Simulation summary

Formula & Symmetry & System & Functional & Remark & Result & experiment \\
\hline
CoNiPtSi3 & Pmm2, no. 25 & - & AM05 & - & N(E) within ~0.2 eV of EF 0.548 states/eV per atom & - \\
Al3CoNi2 & P-3m1, no. 164 & - & DFT (PBEsol) & - & N(E) within ~0.2 eV of EF 0.650 states/eV per atom; Voigt–Reuss–Hill shear modulus 69.00 GPa; VRH Young's modulus 183.4 GPa; elastic tensor component C11 323.6 GPa; elastic tensor component C12 125.7 GPa; elastic tensor component C13 88.04 GPa & - \\
Sc4AgNi2Mg & R-3m & - & PET-OMat-S (machine-learned potential) & - & frequency of the lowest Γ-point optical mode (negative values denote imaginary frequencies) 40.44 cm⁻¹ & - \\
Ga5IrU & P4/mmm, no. 123 & - & TM & - & N(E) within ~0.2 eV of EF 0.500 states/eV per atom & - \\
Mn4N & Pm-3m & - & DFT (PBEsol) & doubtful & cell volume per atom 10 Å^3/atom & volume 11.57 Å³/atom (diffraction) \\
Al4In2N3P3 & P3m1, no. 156 & in the unit cell of In2Al4N3As3 & WC & - & computed E_gap 0.0 eV & - \\
KPrS2 & R-3m, no. 166 & ε_biax = -1.6% in the (0001) plane & DFT (PBEsol) & - & cell volume per atom 26 Å^3/atom & unstrained KPrS2 (R-3m): volume 27.77 Å³/atom (302 K, diffraction) \\
Al4Fe3Mn2 & P-3m1, no. 164 & P = 4 GPa & PBEsol+SOC & - & computed E_gap 0.0 eV & - \\